Calculated properties

Formula, Space group, Case, Theory, Atomic volume [Å^3/atom], experimental value
tetragonal Ga2Th3, "P4/mbm, No. 127", -, DFT-PBE, 27, volume = 27.03 Å³/atom (diffraction)
Tl3AsSe4, I-43m, -, DFT-r2SCAN, 31, -
Sr2PN3, Cmcm, -, DFT-r2SCAN, 15, -
tetragonal CuSrNa2H5, "I4/mcm, No. 140", -, DFT-r2SCAN, 12, -
triclinic Tl5TeI3, "P1, No. 1", -, r2SCAN+rVV10, 39, -
full-Heusler GaVCo2, -, -, DFT-r2SCAN, 12, volume = 12.08 Å³/atom (diffraction)
monoclinic BePb7I16, "Cm, No. 8", NSP calculation, rev-vdW-DF2, 42, -
tetragonal Bi2In4NiPa2, "I4/mmm, No. 139", -, DFT-r2SCAN, 25, -
tetragonal Ga2Ir2Ba, "I4/mmm, No. 139", -, DFT-PBE, 21, -
orthorhombic CrOCl, "Pmmn, No. 59", -, r2SCAN+U+rVV10, 16, -
monoclinic BiAu2Pd7, "C2/m, No. 12", -, r2SCAN+rVV10, 16, -
monoclinic TiGeO4, "P21/c, No. 14", -, DFT-r2SCAN, 10, -
tetragonal Ga4Pt3LiCs, "P4/mmm, No. 123", -, DFT-PBE, 22, -
cubic SnCuLi2, "F-43m, No. 216", -, DFT-r2SCAN, 15, volume = 15.49 Å³/atom (diffraction)
wolframite-type TaScO4, -, -, r2SCANh, 12, -
tetragonal TlH4F5, "I41/a, No. 88", -, r2SCAN+rVV10, 13, -
tetragonal Sn2InIrAc, "P4/nmm, No. 129", -, DFT-r2SCAN, 26, -
CaThF6, P-6m2, -, DFT-r2SCAN, 13, -
tetragonal GaRbO, "I-4m2, No. 119", -, DFT-r2SCAN, 25, -
AlAsO4, Pnma, -, DFT-PBEsol, 11, "AlAsO4 (P3121): volume = 13.63 Å³/atom (293 K, diffraction)"
trigonal ScGeSbO6, "P321, No. 150", -, DFT-r2SCAN, 11, -
orthorhombic In2RhNd, "Cmcm, No. 63", -, DFT-r2SCAN, 23, -
trigonal ThY2Na3, "P-3m1, No. 164", -, DFT-r2SCAN, 34, -
rhombohedral Al3Pt4Ge, "R3, No. 146", -, DFT-r2SCAN, 15, -